Compound  Space group  Case  observed  Theory  Remark  Result
Ni<sub>4</sub>FeRu<sub>3</sub>  R-3m  -  -  RPBE  -  electronic density of states near the Fermi level (within about 0.2 eV) 1.437 states/eV per atom; spin polarisation in the vicinity of the Fermi level -19.62 %; maximum site-projected spin moment 2.707 μ_B
Y<sub>2</sub>Ru<sub>3</sub>Fe<sub>3</sub>Si<sub>4</sub>  P2/m  -  -  PET-OMat-S (machine-learned potential)  -  enthalpy of formation -0.6 eV/atom
Hf<sub>2</sub>Zr<sub>3</sub>VN<sub>6</sub>  P3m1  -  -  DFT-LDA  doubtful: it includes the strain energy of another functional's geometry  enthalpy of formation -1.9 eV/atom
InAlO<sub>3</sub>  P6<sub>3</sub>/mmc  +0.75% biaxial strain in the (0001) plane  -  LAK  -  theoretical E<sub>g</sub> (direct) 3.408 eV
HfTiCl<sub>8</sub>  P2  +1.5% uniaxial strain along [001]  -  optB88-vdW  -  theoretical bandgap energy 2.2 eV
ReSTe  P-6m2  -  -  GGA-PBEsol  -  electronic density of states near the Fermi level (within about 0.2 eV) 0.845 states/eV per atom; maximum site-projected spin moment 0.000 μ_B
Ge4N4SO  Cm  -  -  GGA-PBE  -  theoretical E<sub>g</sub> (direct) 2.347 eV
Sn2GePb  P-4m2  -  -  GGA-PBEsol  -  volumetric mass density 6.488 g/cc; average nearest-neighbor distance 2.740 Å; a-axis length 4.521 Å; cell length c 6.478 Å; mean distance d<sub>avg</sub> of the 4 nearest atoms from the Pb site 2.870 Å
GaAlB<sub>2</sub>N<sub>4</sub>  Cm  -3% biaxial strain in the (100) plane  -  r²SCAN  -  a-axis length 10.57 Å; b-axis length 2.750 Å; cell length c 4.865 Å; volumetric mass density 4.563 g/cc; average nearest-neighbor distance 1.641 Å; smallest first-neighbour distance of gallium 1.829 Å
ZrWGa6  C2/m  +2% biaxial strain in the (010) plane  -  GGA-PBE  -  electronic density of states near the Fermi level (within about 0.2 eV) 0.333 states/eV per atom; energy relative to the unstrained structure 7.933 meV per atom; mean in-plane stress σ<sub>∥</sub> (positive = tensile) 3.786 GPa
ZrPtS4  P2/m  -1.5% biaxial strain in the (100) plane  -  PBE+rVV10L  -  theoretical E<sub>g</sub> (direct) 0.767 eV
Nb<sub>2</sub>AsP  Cm  +2% uniaxial strain along [001]  -  GGA-PBE  -  theoretical bandgap energy 0.0 eV
CaCu5-type YCu<sub>5</sub>  -  -  -  SevenNet-0 (machine-learned potential)  -  enthalpy of formation -0.2 eV/atom
AgAuCuIn  P3m1  -  -  GGA-PBEsol  -  electronic density of states near the Fermi level (within about 0.2 eV) 0.231 states/eV per atom
ThCr2Si2-type BaPd<sub>2</sub>As<sub>2</sub>  I4/mmm  -  -  GGA-PBEsol  doubtful: it includes the strain energy of another functional's geometry  enthalpy of formation -0.8 eV/atom
CoPt2NiSi4  Pm  -  -  r²SCAN  -  average volume per atom 13 Å3/atom
Sc<sub>2</sub>InN<sub>3</sub>  P-3m1  +2% biaxial strain in the (0001) plane  -  r²SCAN+D3(BJ)  without LO-TO splitting  highest Γ-point phonon frequency 617 cm^-1
cubic perovskite GeTiO<sub>3</sub>  -  -  -  GGA-PBE  doubtful  directional harmonic mean hole mass ⟨1/m<sub>h</sub>*⟩⁻¹ 1.747 m0
elpasolite K<sub>2</sub>NaAlF<sub>6</sub>  -  +3% biaxial strain in the (110) plane  unstrained K2NaAlF6 (Fm-3m): volume 13.36 Å³/atom (diffraction)  PBE+D3  -  average volume per atom 14 Å3/atom
AgAlO2  Pna21  -1.2% biaxial strain in the (010) plane  unstrained AgAlO2 (Pna21): volume 12.73 Å³/atom (diffraction)  GGA-PBEsol  -  average volume per atom 12 Å3/atom
ZnGa<sub>6</sub>SiN<sub>8</sub>  P-42m  -  -  AM05  doubtful  directional harmonic mean hole mass ⟨1/m<sub>h</sub>*⟩⁻¹ 0.503 m0
BaPbSn<sub>2</sub>O<sub>6</sub>  P4/mmm  -0.8% uniaxial strain along [110]  -  r²SCAN  -  mean transverse normal strain 0.205 %
double perovskite La2CrFeO6  R-3  -1.5% uniaxial strain along [1-100]  -  MACE-MPA-0+D3(BJ) (machine-learned potential)  -  energy relative to the unstrained structure -0.850 meV per atom; stress along the uniaxial loading direction (positive for tension) -0.799 GPa
AgSe  C2/c  -  -  GGA-PBEsol  -  average volume per atom 21 Å3/atom